1. zinc tin nitride in P3m1: r2SCAN+rVV10 shear modulus 77 GPa, Young's modulus 203 GPa
2. Ag2SnTe3 in P-3m1: r2SCAN+rVV10 bulk modulus 48 GPa
3. Fe2ScSbS5 in P2_1/c: r2SCAN+rVV10 volume 19.2 Å³ per atom
4. potassium oxide in Fddd: DFT (r2SCAN) volume 21.5 Å³ per atom [measured: K2O (Fm-3m): volume = 22.22 Å³/atom (diffraction)]
5. NbSi in Cmcm: the RPA on a reaction (on r2SCAN's orbitals, with some energies from r2SCAN) (remark: from its rivals) energy given off on taking up N2 by the RPA 3.93 eV per molecule
6. Ca2Ti in P2/c: optB86b-vdW volume 29.7 Å³ per atom
7. Li2Ba4ScOsO6F6 in I4/mmm: r2SCAN+rVV10 shear modulus 70 GPa, Young's modulus 174 GPa
8. LaV3SiBi in R-3m: DFT (r2SCAN) volume 21.1 Å³ per atom